First-principles data

Task: estimate the r2SCAN+rVV10 result for SrLaAuSeS2 (Cmcm) (remark: without LO-TO splitting).
Answer: top optical phonon 268 cm-1

Q: What does r2SCAN+rVV10 give for NbS3-HP (P21/m) (remark: without LO-TO splitting)?
A: The top optical phonon is 519 cm-1.

Task: estimate the r2SCAN+rVV10 result for CaPO3F·2H2O (P-1) (remark: without LO-TO splitting).
Answer: top optical phonon 3686 cm-1

Q: What does r2SCAN+rVV10 give for Ba(O2)5 (P4/mcc, No. 124) (remark: has imaginary modes; without LO-TO splitting)?
A: The top optical phonon is 1574 cm-1.

Task: estimate the r2SCAN+U result for MnCr2F8 (I-42m) (remark: without LO-TO splitting).
Answer: top optical phonon 588 cm-1

Task: estimate the r²SCAN result for YCo(CN)6 (P6_3/mmc, No. 194) (remark: without LO-TO splitting).
Answer: top optical phonon 2265 cm-1

Q: What does r2SCAN+rVV10 give for Rb2NaRhCl6 (P-3m1, No. 164) (remark: without LO-TO splitting)?
A: The top optical phonon is 319 cm-1.

Q: What does r2SCAN+U give for Rb2MnU3O11 (R-3c, No. 167) (remark: without LO-TO splitting)?
A: The top optical phonon is 813 cm-1.

Q: What does r²SCAN give for AgIrS2 (P21/m) (remark: without LO-TO splitting)?
A: The top optical phonon is 416 cm-1.

Task: estimate the r²SCAN result for BiO2 (P4_2/mnm, No. 136) (remark: has imaginary modes; without LO-TO splitting).
Answer: top optical phonon 449 cm-1

Task: estimate the r2SCAN+U result for Mn2ZrWO8 (Cmmm) (remark: without LO-TO splitting).
Answer: top optical phonon 815 cm-1

Task: estimate the r²SCAN result for tetragonal BaNi2As2 (I4/mmm, No. 139) (remark: without LO-TO splitting).
Answer: top optical phonon 245 cm-1
Experimentally, it has a highest zone-centre phonon of 235.2 cm⁻¹ (tetragonal ThCr2Si2-type, single crystal, 300 K, polarised Raman scattering).

Task: estimate the r2SCAN+rVV10 result for Ho7PtI12 (R-3, No. 148) (remark: has imaginary modes; without LO-TO splitting).
Answer: top optical phonon 177 cm-1

Q: What does r2SCAN+U give for FeAu3O6 (C2/m, No. 12) (remark: without LO-TO splitting)?
A: The top optical phonon is 728 cm-1.

Task: estimate the r²SCAN result for AuSnIrSe3 (Cmcm) (remark: has imaginary modes; without LO-TO splitting).
Answer: top optical phonon 248 cm-1

Q: What does r²SCAN give for Hf5Ge3 (P6_3/mcm, No. 193) (remark: without LO-TO splitting)?
A: The top optical phonon is 258 cm-1.

Task: estimate the r²SCAN result for LaZnB5O10 (P2_1/c, No. 14) (remark: without LO-TO splitting).
Answer: top optical phonon 1462 cm-1

Task: estimate the r²SCAN result for Ba2La2O5 (Pnma, No. 62) (remark: without LO-TO splitting).
Answer: top optical phonon 570 cm-1

Task: estimate the r2SCAN+rVV10 result for K3TaS4 (Pnma) (remark: without LO-TO splitting).
Answer: top optical phonon 450 cm-1

Task: estimate the r²SCAN result for FeTa3S6 (P6_322, No. 182) (remark: without LO-TO splitting).
Answer: top optical phonon 394 cm-1

Task: estimate the r²SCAN result for Cs2PtC2 (P-3m1) (remark: without LO-TO splitting).
Answer: top optical phonon 1842 cm-1
In the lab, it shows a highest zone-centre phonon of 1835 cm⁻¹ (powder, Raman).

Q: What does PBEsol+U give for PdAsO4 (Cm, No. 8) (remark: without LO-TO splitting)?
A: The top optical phonon is 726 cm-1.

Task: estimate the r2SCAN+U result for perovskite KCoF3 (Pm-3m, No. 221) (remark: without LO-TO splitting).
Answer: top optical phonon 446 cm-1
Experiment gives KCoF3 (Pm-3m) a highest zone-centre phonon of 422.9 cm⁻¹ (infrared reflectivity fit).

Q: What does r²SCAN give for ordered Mg0.2Cd0.8O (I4/m, No. 87) (remark: without LO-TO splitting)?
A: The top optical phonon is 442 cm-1.

Q: What does r2SCAN+rVV10 give for NaCdSb (Pnma, No. 62) (remark: without LO-TO splitting)?
A: The top optical phonon is 165 cm-1.

Q: What does r2SCAN+rVV10 give for Y2In2SeS3 (P3m1) (remark: without LO-TO splitting)?
A: The top optical phonon is 298 cm-1.

Q: What does r²SCAN give for Hf5Te4 (I4/m, No. 87) (remark: without LO-TO splitting)?
A: The top optical phonon is 178 cm-1.

Q: What does r²SCAN give for KVOF4 (P21/c) (remark: without LO-TO splitting)?
A: The top optical phonon is 1074 cm-1.
In the lab, it shows a highest zone-centre phonon of 1019 cm⁻¹ (Raman).

Task: estimate the r²SCAN result for Nd3IrO7 (Pm, No. 6) (remark: has imaginary modes; without LO-TO splitting).
Answer: top optical phonon 693 cm-1

Task: estimate the r²SCAN result for NaMg4V3O12 (I-42d, No. 122) (remark: without LO-TO splitting).
Answer: top optical phonon 917 cm-1

Q: What does r2SCAN+rVV10 give for C5H10N2O (Cc) (remark: without LO-TO splitting)?
A: The top optical phonon is 3371 cm-1.

Task: estimate the r²SCAN result for wurtzite-stannite Cu2MnGeS4 (remark: without LO-TO splitting).
Answer: top optical phonon 383 cm-1
Measurements on it find a highest zone-centre phonon of 408 cm⁻¹ (Raman).